DFT results

[LDA] strontiofluorite (strontium fluoride) (remark: without LO-TO splitting): highest phonon wavenumber at q = 0 (without LO–TO splitting) = 300 1/cm; vs measured: highest zone-centre phonon = 383 cm⁻¹ (fluorite, 300 K)
[r2SCAN] AsCuPbS₃ in Pmn2₁, No. 31: length of lattice vector a = 7.626 angstrom, lattice constant b = 8.162 angstrom, unit cell dimension c = 8.940 angstrom; vs measured: a = 7.636, b = 8.081, c = 8.747 Å (diffraction, on the paper's own axes)
[r2SCAN] CsCu2I3 in Cmcm: volume = 35.7 Å^3/atom; vs measured: volume = 35.30 Å³/atom (diffraction)
[OFR2] mercury telluride in F-43m, No. 216 (remark: without LO-TO splitting): highest phonon wavenumber at q = 0 (without LO–TO splitting) = 106 1/cm; vs measured: HgTe (zinc blende, F-43m): highest zone-centre phonon = 116 cm⁻¹ (film, 1.5 K, resonant Raman scattering)
[DD-r2SCANH with spin-orbit coupling] Ga₄Se₇Sn in Pc, No. 7, on the r2SCAN+rVV10 structure: computed Eg = 2.93 eV; vs measured: band gap = 2.55 eV (monoclinic, single crystal)
[G₀W₀@r2SCAN] chalcopyrite silver aluminum selenide, on the r2SCAN structure: computed min. direct gap = 2.60 eV; vs measured: band gap = 2.7 eV (powder, diffuse reflectance)
[HSEsol] orthorhombic tantalum(V) nitride (remark: the highest polar mode's): ωTO(Γ) = 881 1/cm
[rev-vdW-DF2] A15 trivanadium silicide: K0 = 202 GPa; vs measured: bulk modulus = 177 GPa
[r2SCAN+rVV10] half-Heusler BiLaPd: K0 = 80 GPa
[HSEsol] pyrochlore lanthanum hafnate in Fd-3m, No. 227: formation energy from the elements = -3.77 eV atom⁻¹
[revPBE+D3] pyrite iron disulfide in Pa-3, No. 205: volume = 12.6 Å^3/atom; vs measured: volume = 13.24 Å³/atom (diffraction)
[evGW0] SSeZr in P3m1, No. 156, on the r2SCAN+rVV10 structure: computed min. direct gap = 2.39 eV